Calculated properties

GaTe, sheet, -1.2% biaxial strain in its plane
functional: DFT-PBEsol
remark: without LO-TO splitting
highest-frequency Γ mode without LO–TO splitting: 287 cm-1

GaAl2NP2 (space group P3m1, trigonal)
functional: PET-MAD-S 1.6+D3(BJ) (machine-learned potential)
remark: without LO-TO splitting
highest-frequency Γ mode without LO–TO splitting: 608 cm-1

ordered Sc0.5In0.5N (space group R-3m, rhombohedral), -3.6% biaxial strain parallel to (0001)
functional: DFT (LDA)
remark: without LO-TO splitting
highest-frequency Γ mode without LO–TO splitting: 639 cm-1

InGa2Sb3 (space group P3m1, trigonal)
functional: PET-OMat-S (machine-learned potential)
remark: without LO-TO splitting
highest-frequency Γ mode without LO–TO splitting: 203 cm-1

ordered CdS0.5Se0.5 (space group P-4m2, tetragonal), +1.5% biaxial strain parallel to (001)
functional: PET-OMat-S (machine-learned potential)
remark: without LO-TO splitting
highest-frequency Γ mode without LO–TO splitting: 228 cm-1

Ca3CTe (space group Pm-3m), -0.75% uniaxial strain along [001]
functional: RPBE
remark: without LO-TO splitting
highest-frequency Γ mode without LO–TO splitting: 340 cm-1

ordered CdS0.25Te0.75 (space group Pmm2, orthorhombic)
functional: DFT (r2SCAN)
remark: without LO-TO splitting
highest-frequency Γ mode without LO–TO splitting: 253 cm-1

K2CdSe2O6 (space group R-3m, rhombohedral), -0.5% biaxial strain parallel to (0001)
functional: DFT-PBE
remark: without LO-TO splitting
highest-frequency Γ mode without LO–TO splitting: 778 cm-1

Pb2ZrTiO6 (space group R3m)
functional: DFT-PBEsol
remark: without LO-TO splitting
highest-frequency Γ mode without LO–TO splitting: 797 cm-1

GaSbN2 (space group P3m1, trigonal), P = 0.5 GPa
functional: PET-OMat-S (machine-learned potential)
remark: without LO-TO splitting
highest-frequency Γ mode without LO–TO splitting: 622 cm-1

ordered Sn0.5Ge0.5 (space group Pmma, orthorhombic), +1.5% shear, axes [100] and [010]
functional: PET-OMAD-S (machine-learned potential)
remark: without LO-TO splitting
highest-frequency Γ mode without LO–TO splitting: 233 cm-1

ordered In0.75Ga0.25S (space group I-42m, tetragonal)
functional: DFT (LDA)
remark: without LO-TO splitting
highest-frequency Γ mode without LO–TO splitting: 358 cm-1

Sn3Si7 (space group R3m), -1.6% biaxial strain in the (0001) plane
functional: PET-OMat-S (machine-learned potential)
remark: without LO-TO splitting
highest-frequency Γ mode without LO–TO splitting: 468 cm-1

Cu7Zn (space group P2/m, monoclinic)
functional: GFN1-xTB (tight binding)
remark: without LO-TO splitting
highest-frequency Γ mode without LO–TO splitting: 159 cm-1

NiBr2, 2D slab
functional: PW91+U
remark: without LO-TO splitting
highest-frequency Γ mode without LO–TO splitting: 226 cm-1

BAs (space group P6_3mc, hexagonal), lattice parameters set to BP values
functional: GFN1-xTB (tight binding)
remark: without LO-TO splitting
highest-frequency Γ mode without LO–TO splitting: 795 cm-1
measured: unstrained BAs (zinc blende, F-43m): highest zone-centre phonon 698 cm⁻¹ (single crystal, 294 K, Raman spectroscopy)

K2CuBiBr6 (space group Fm-3m, cubic), P = 1 GPa
functional: RPBE
remark: without LO-TO splitting
highest-frequency Γ mode without LO–TO splitting: 181 cm-1

NaLiNb2O6 (space group R3)
functional: DFT-PBEsol
remark: without LO-TO splitting
highest-frequency Γ mode without LO–TO splitting: 893 cm-1

CoAgAl2 (space group P4/mmm, tetragonal), lattice parameters set to CoCuAl2 values
functional: DFT-PBEsol
remark: without LO-TO splitting
highest-frequency Γ mode without LO–TO splitting: 441 cm-1

ordered Sn0.5Ge0.5Te (space group R-3m, rhombohedral), (0001) plane strained biaxially by +3.6%, remaining dimensions unchanged
functional: DFT (LDA)
remark: without LO-TO splitting
highest-frequency Γ mode without LO–TO splitting: 135 cm-1

monoclinic SrC2, uniaxial [001] strain of -2%
functional: DFT-PBE
remark: without LO-TO splitting
highest-frequency Γ mode without LO–TO splitting: 1867 cm-1
measured: unstrained SrC2 (I4/mmm): highest zone-centre phonon 1850 cm⁻¹ (powder)

LuSiGeNbO8 (space group I-4m2, tetragonal)
functional: DFT (LDA)
remark: without LO-TO splitting
highest-frequency Γ mode without LO–TO splitting: 1045 cm-1

ordered Hg0.25Zn0.75S0.75Se0.25 (space group P3m1, trigonal)
functional: Stillinger-Weber (force field)
remark: without LO-TO splitting
highest-frequency Γ mode without LO–TO splitting: 458 cm-1

ordered Ba0.5Sr0.5ZrO3 (space group Amm2, orthorhombic)
functional: rigid-ion Morse (force field)
remark: doubtful; without LO-TO splitting
highest-frequency Γ mode without LO–TO splitting: 871 cm-1